Simulation summary

When vanadium(IV) oxide(B) ((001) biaxial strain, ε∥ = +1.6%, ε⊥ = 0) is calculated with DFT-PBE, the computed energy gap is 0.00 eV. Experimentally, VO2 (C2/m) has a band gap of 0.6 eV (give or take 0.1, in a phase that strain holds, at an unstated temperature, by infrared spectroscopy and ellipsometry, on a twinned crystal).
When a 2D slab of BiSbSe2Te is calculated with SCAN, the computed energy gap is 0.98 eV.
We ran rVV10 on ordered AlTe0.25Se0.25S0.5 [P3m1, trigonal] (at 3 GPa) and found that its computed energy gap is 0.38 eV.
When GeFeH2 [Cmmm, orthorhombic] is calculated with DFT-PBEsol, the computed energy gap is 0.00 eV.
When α-quartz SiO2 [P3221] (at 10 GPa) is calculated with HSE06@PBE, the computed energy gap is 8.17 eV. Experiment gives SiO2 (quartz, P3121) at ambient pressure a band gap of 9.0 eV (approximate).
We ran hybrid DFT (HSE06) on ordered Ba0.75Sr0.25CoO3 [Pm, monoclinic] (non-spin-polarized) and found that its computed energy gap is 0.00 eV.
We ran SCAN on Ca [Im-3m] and found that its computed energy gap is 0.00 eV. When Ca (phase not stated) is measured, the band gap is 0 eV (metallic, no gap).
When ordered WS0.5Se1.5 [P3m1, trigonal] is calculated with hybrid DFT (HSE06), the computed energy gap is 1.34 eV.
We ran DFT-PBEsol on Ga5InN6 [C2/m] and found that its computed energy gap is 0.71 eV.
We ran PBE+D3(BJ) on ordered In0.25Ga0.75Te0.25Se0.75 [P3m1, trigonal] (under biaxial strain of -0.75% in the (0001) plane) and found that its computed energy gap is 0.52 eV.
We ran DFT-PBEsol on a 2D slab of tin(II) oxide (SnO) (biaxial strain ε∥ = +3%) and found that its computed energy gap is 2.47 eV.
We ran HSE06@PBE on ordered Na0.5Li0.5Se [P3m1, trigonal] (P3m1 ordering, 25% unlike pairs) and found that its computed energy gap is 1.16 eV.